Simulation summary

When Rh2Ni3 [Immm] (under biaxial strain of -1% in the (100) plane) is calculated with r²SCAN, the lattice constant a is 2.627 Å, the lattice constant b is 3.569 Å, the lattice constant c is 12.74 Å, the density is 10.62 g/cm³, the mean distance to the nearest neighbour is 2.512 Å and the shortest distance from Ni to its first shell of neighbours is 2.502 Å.
When Be2GeSiAs4 [I-4] is calculated with r²SCAN, the lattice constant a is 5.368 Å, the lattice constant c is 10.74 Å, the density is 4.489 g/cm³, the mean distance to the nearest neighbour is 2.290 Å and the mean distance from Be to its 4 nearest neighbours is 2.257 Å.
When silicon (Si) [C2/m] is calculated with r²SCAN, the lattice constant a is 13.84 Å, the lattice constant b is 3.849 Å, the lattice constant c is 6.337 Å, the density is 2.226 g/cm³, the mean distance to the nearest neighbour is 2.340 Å and the β of the conventional cell is 96.79 °. As measured, Si (phase not stated) has a density of 2.33 g/cm³ (p+ diffused layer).
We ran r²SCAN on Sc4AsSb2Bi [P2/m] (under biaxial strain of -1.2% in the (001) plane) and found that its lattice constant a is 7.028 Å, its lattice constant b is 4.051 Å, its lattice constant c is 7.206 Å, its density is 6.052 g/cm³, its mean distance to the nearest neighbour is 2.852 Å and its shortest distance from Sb to its first shell of neighbours is 2.870 Å.
When CoSi2 [I4/mcm] is calculated with r²SCAN, the lattice constant a is 5.434 Å, the lattice constant c is 4.804 Å, the density is 5.389 g/cm³ and the mean distance to the nearest neighbour is 2.372 Å. In experiments on CoSi2 (Fm-3m), the density is 4.9 g/cm³ (300 K).
When Rb4SeTe [R-3m] is calculated with r²SCAN, the lattice constant a is 5.875 Å, the lattice constant c is 28.77 Å, the density is 3.177 g/cm³ and the mean distance to the nearest neighbour is 3.529 Å.
When Heusler NbRu2Al is calculated with GGA-PBEsol, the lattice constant a is 6.125 Å, the density is 9.308 g/cm³ and the mean distance to the nearest neighbour is 2.652 Å. As measured, it has a = 6.15 Å (295 K, powder X-ray diffraction).
We ran r²SCAN on Cd2SnGeAs4 [I-42m] and found that its lattice constant a is 5.905 Å, its lattice constant c is 12.29 Å, its density is 5.546 g/cm³, its mean distance to the nearest neighbour is 2.530 Å and its mean distance from Cd to its 4 nearest neighbours is 2.625 Å.
We ran HSE on ordered Cd0.4Hg0.4Zn0.2S [I-4m2] (under biaxial strain of -0.5% in the (001) plane) and found that its lattice constant a is 4.073 Å, its lattice constant c is 29.41 Å, its density is 5.799 g/cm³, its mean distance to the nearest neighbour is 2.495 Å, its shortest distance from S to its first shell of neighbours is 2.384 Å and its longest distance from S to its first shell of neighbours is 2.554 Å.
When WRuCoNi [Pmmm] is calculated with r²SCAN, the lattice constant a is 3.636 Å, the lattice constant b is 3.681 Å, the lattice constant c is 3.733 Å, the density is 13.38 g/cm³ and the mean distance to the nearest neighbour is 2.587 Å.
When ordered AlAs0.25Sb0.75 [Amm2] (2 GPa) is calculated with r²SCAN, the lattice constant a is 4.240 Å, the lattice constant b is 8.484 Å, the lattice constant c is 11.98 Å, the density is 4.222 g/cm³, the mean distance to the nearest neighbour is 2.550 Å and the shortest distance from Al to its first shell of neighbours is 2.485 Å.
We ran r²SCAN on CuSi2P3 [Imm2] (under biaxial strain of -2% in the (100) plane) and found that its lattice constant a is 3.729 Å, its lattice constant b is 10.80 Å, its lattice constant c is 5.164 Å, its density is 3.396 g/cm³, its mean distance to the nearest neighbour is 2.210 Å and its shortest distance from Cu to its first shell of neighbours is 2.234 Å.
When Mg2GaBiO6 [R3] is calculated with r²SCAN, the lattice constant a is 5.212 Å, the lattice constant c is 13.94 Å, the density is 6.428 g/cm³ and the mean distance to the nearest neighbour is 2.001 Å.
When ordered Rb0.5K2.5P [P3m1] (under biaxial strain of +0.75% in the (0001) plane) is calculated with HSE, the lattice constant a is 5.758 Å, the lattice constant c is 10.19 Å, the density is 1.945 g/cm³, the mean distance to the nearest neighbour is 3.338 Å, the shortest distance from K to its first shell of neighbours is 3.290 Å and the longest distance from K to its first shell of neighbours is 3.772 Å.
When rock-salt rubidium chloride is calculated with r²SCAN, the lattice constant a is 6.614 Å, the density is 2.776 g/cm³, the mean distance to the nearest neighbour is 3.307 Å and the mean distance from Cl to its 6 nearest neighbours is 3.307 Å. As measured, it has a = 6.581 Å (NaCl structure, 300 K) and a density of 2.76 g/cm³ (NaCl type).
We ran r²SCAN on NaCa2AgBr6 [R3] and found that its lattice constant a is 7.277 Å, its lattice constant c is 19.89 Å, its density is 3.770 g/cm³, its mean distance to the nearest neighbour is 2.862 Å and its mean distance from Ca to its 6 nearest neighbours is 2.904 Å.